How well do first-principles methods describe Na2Lu(CO3)2F (C2/c)?

### Volume
| source | value | notes |
|---|---|---|
| lab | 12.53 Å³/atom | 293 K, diffraction |
| r2SCAN meta-GGA | 12.14 Å³/atom | calculated |